Formula & Space group & System & Theory & Volume [Å³ per atom] & expt. \\
\hline
Ta$_2$V$_4$CN$_2$ & No. 5 & - & DFT-PBEsol & 11.3 & - \\
Zr$_2$Hf$_3$Ir & No. 166 & - & SevenNet-l3i5 (machine-learned potential) & 21.5 & - \\
Hf$_3$TiRh$_4$Sb$_4$ & No. 215 & - & DFT-PBEsol & 19.8 & - \\
NbIr$_2$Pt & No. 123 & - & DFT-HSE06 & 14.9 & - \\
Pt$_2$CuAl$_4$ & No. 123 & - & DFT-r2SCAN & 15.2 & - \\
Au$_5$Cu & No. 47 & - & EAM (force field) & 16.1 & - \\
Hf$_2$SnSiO$_8$ & No. 35 & - & DFT-PBEsol & 11.2 & - \\
A15 niobium-three-tin & - & - & DFT (LDA) & 18.1 & volume 18.64 Å³/atom (diffraction) \\
Ir$_2$CuAl & No. 225 & - & r²SCAN-L & 13.4 & - \\
NbCo$_4$Al & No. 216 & - & DFT (LDA) & 11.5 & - \\
Ca$_2$CuSi & No. 225 & - & r²SCAN+SOC & 22.3 & - \\
Ba$_2$AgAs & No. 225 & - & DFT-r2SCAN & 32.4 & - \\
Lu$_6$Pb$_3$O$_2$ & No. 139 & - & DFT (LDA) & 21.7 & - \\
CdTl$_4$P$_4$S & No. 160 & at 1 GPa & SevenNet-l3i5 (machine-learned potential) & 27.6 & - \\
Fr$_2$NbOF$_5$ & No. 107 & -1.5% uniaxial strain along [100] & DFT-r2SCAN & 22.9 & - \\
CdGa4Sb4Se & R3m & - & DFT-PBEsol & 28.5 & - \\